First-principles data

crystal, space group, system, functional, remark, result, experimental value
GeSSe, I212121, -, GGA-PBE, -, conduction-band effective mass 0.79 m₀, -
Ba2CuSe3, P-6, -, SCAN, doubtful: it includes the strain energy of another functional's geometry, formation energy per atom -1.19 eV per atom, -
Cd3S2Se, P3m1, uniaxial strain ∥ [0001]: +1%, HSE06@PBE, -, calculated direct band gap 1.431 eV, -
PbAl2HfO6, I-42m, -, GGA-PBEsol, -, hole conductivity effective mass (directional harmonic mean) 0.733 m₀, -
SnSiGe2O8, P-1, "(001)-plane biaxial strain: +1%, cell clamped out of plane", HSE06@PBE, -, calculated direct band gap 3.518 eV, -
GeSn2N4, P21/m, -, r2SCANh, -, calculated band gap 1.69 eV, -
YNbO4, P-4m2, under 16 GPa, HSEsol, -, calculated direct band gap 3.410 eV, YNbO4 (C2/c) at ambient pressure: band gap = 4.4 eV (transmittance)
AuCuAl4, Cccm, uniaxial strain ∥ [100]: +2.4%, MACE-MPA-0 (machine-learned potential), -, average volume per atom 16.5 Å^3/atom, -
MoRu, P4/mmm, lattice parameters set to MoCu values, PET-OMAD-S (machine-learned potential), -, frequency of the lowest Γ-point optical mode (negative values denote imaginary frequencies) 162.0 cm-1, -
Ge3HfO8, Immm, uniaxial strain ∥ [010]: +0.75%, GLLB-SC, -, hole conductivity effective mass (directional harmonic mean) 1.618 m₀, -
MgZnO2, P3m1, +1% (0001) biaxial strain, LAK, -, average volume per atom 12.2 Å^3/atom, -
SrTaNb2O6, Amm2, uniaxial strain ∥ [001]: +1.6%, LDA, -, average volume per atom 12.4 Å^3/atom, -